First-principles data

Within r2SCAN+rVV10, BaAuSi (P6₃/mmc) is found to have a ρ of 7.50 g/cm^3, an energy relative to competing phases of 51 meV per atom, a cohesive energy per atom of 4.27 eV/atom and a density of states at the Fermi level of 0.68 per eV per atom. Mg-based ZIF with Br at ring position 2 and N at ring positions 4 and 5 was studied in PBE-D3, where its bulk modulus of elasticity equals 8.19 GPa, its static dielectric constant (k value) equals 2.30 and its largest cavity diameter (LCD) equals 10.7 Å. Within PBEsol, Si: the Si(001) surface with 1 Ge, 1 O, 1 Si and 3 H added, structure c1d3f7 is found to have an energy change from the start of -3.46 eV. A P-for-S substitution (PS) in potassium metathiosilicate (K₂SiS₃) (C2/m) was studied in r2SCAN, against HSE06's band edges, where its donor energy level below the bottom of the conduction band equals 2.68 eV, its dopant's acceptor transition level relative to the VBM equals 1.80 eV and its deepest defect energy level (above the VBM or below the CBM, whichever is closer) equals 1.80 eV. LaAu (Cmcm) was studied in DFT (r2SCAN), where its ρ equals 10.06 g/cm^3, its energy relative to competing phases equals -78 meV per atom, its cohesive energy per atom equals 4.58 eV/atom and its density of states at the Fermi level equals 0.63 per eV per atom. WOsSi₃ (I4mm) was studied in DFT (r2SCAN), where its E_f equals -0.16 eV/atom. rock-salt PbSe (Fm-3m) was studied in r2SCAN+rVV10, where its ρ equals 8.21 g/cm^3, its energy relative to competing phases equals -357 meV per atom and its cohesive energy per atom equals 3.57 eV/atom. In experiments on it, the density is 8.269 g/cm³ (clausthalite, X-ray) and the cohesive energy is 523 kJ/mol (heats of formation). Within DFT (r2SCAN), HfVCrGa₄ (P4/nmm) is found to have a total magnetic moment per atom of 0.13 Bohr magnetons per atom. PbGe₂O₆ (P-31m) was studied in r2SCAN+rVV10, where its E_f equals -1.62 eV/atom. MgAu₈ (C2/m) was studied in DFT (r2SCAN), where its average volume per atom equals 17.5 Å3/atom. Tb₃Th₃Al₁₂H (P3m1) (no spin) was studied in DFT (r2SCAN), where its E_f equals -0.51 eV/atom. H|Ge1Si3|CH3 at +2.2% strain with 7.5×10¹² electrons per cm² was studied in DFT (r2SCAN), where its bandgap Stark shift equals 99 meV. cobalt monoboride (CoB) (P6₃/mmc) was studied in DFT (r2SCAN), where its average volume per atom equals 8.0 Å3/atom. In the lab, CoB (Pnma) shows a volume of 7.86 Å³/atom (diffraction). Within r2SCAN+rVV10, the (0001) surface of Rb₃B₂C₆ (R-3m) is found to have a surface energy γ of 0.11 J m⁻². Within DFT (r2SCAN), Al₂H₃F₃ (R32) is found to have an average volume per atom of 9.7 Å3/atom. Within r2SCAN+D4, cadmium dichloride (CdCl₂) (Pnnm) is found to have a closest approach in energy of the top valence band to the next lower band around the VBM of 0.00 eV, a minimum eigenvalue of the hole effective-mass tensor of 0.93 m_e, a highest hole effective mass in any crystal direction of 2.99 m_e and a vertical energy spacing from the valence band edge to the next band below of 0.00 eV.